Computed values

CoFeSi in Pnma, no. 62, external pressure of 2.5 GPa by DFT-PBEsol → volume per atom 10.2 Å³/atom
Co$_{8}$MoNb$_{2}$Ta in P3m1, no. 156 by HISS (remark: doubtful: the cell isn't fully relaxed) → volume per atom 13.6 Å³/atom
GaAl$_{3}$BP$_{5}$ in Cm, no. 8, uniaxial strain ∥ [001]: +1% by DFT-PBEsol → volume per atom 18.5 Å³/atom
Cs4ZnCdSb2H2 in Pm, -1% uniaxial strain along [001] by DFT-r2SCAN → volume per atom 37.4 Å³/atom
Be$_{2}$Ge in Fm$\bar{3}$m, no. 225 by DFT (LDA) → volume per atom 12.4 Å³/atom
C$_{7}$H$_{5}$IO$_{2}$ in P2$_{1}$, no. 4, external pressure of 1.5 GPa by r2SCAN+D3(BJ) → volume per atom 10.7 Å³/atom; vs expt.: C7H5IO2 (P21) at ambient pressure: volume 11.98 Å³/atom (153 K, diffraction)
chalcopyrite CdGeAs$_{2}$, external pressure of 0.5 GPa by LAK → volume per atom 26.6 Å³/atom
NiPtCo$_{5}$Fe$_{5}$ in Imm2, no. 44, +1% isotropic strain within the (001) plane by MACE-MPA-0 (machine-learned potential) → volume per atom 12.1 Å³/atom